indium gallium aluminum oxide (InGa2AlO6) [Cm]; SevenNet-l3i5 (machine-learned potential); average volume per atom 11.6 Å³ per atom
CdZnSe2 [R3m]; WC; average volume per atom 25.1 Å³ per atom
intermetallic Ag3CuCo2Sn2 [Amm2]; DFT-PBEsol; average volume per atom 15.6 Å³ per atom
cobalt silicide (CoSi) [Pmmn]; SevenNet-0 (machine-learned potential); average volume per atom 11.7 Å³ per atom
cesium rubidium hydride (CsRbH2) [P4/mmm]; DFT-PBEsol; average volume per atom 23.8 Å³ per atom
Hf3CN2 [P-3m1], -1.6% biaxial strain parallel to (0001); DFT-PBE; average volume per atom 11.8 Å³ per atom
C15 TaCo2; DFT-PBE; average volume per atom 12.7 Å³ per atom; vs experiment: volume = 12.59 Å³/atom (diffraction)
cubic perovskite PbSnO3 [Pm-3m]; SevenNet-0 (machine-learned potential); average volume per atom 14.0 Å³ per atom; vs experiment: PbSnO3 (Fd-3m): volume = 15.39 Å³/atom (diffraction)
Ti3Mo3C2N4 [P-3m1]; DFT (r2SCAN); average volume per atom 10.2 Å³ per atom
CuAu-I GaAlAs2; DFT-PBE; average volume per atom 23.7 Å³ per atom
iron cobalt platinum boride (Fe2CoPtB4) [Pm]; MACE-MPA-0 (machine-learned potential); average volume per atom 8.6 Å³ per atom
indium gallium nitride (InGaN2) [P3m1]; PW91; average volume per atom 13.8 Å³ per atom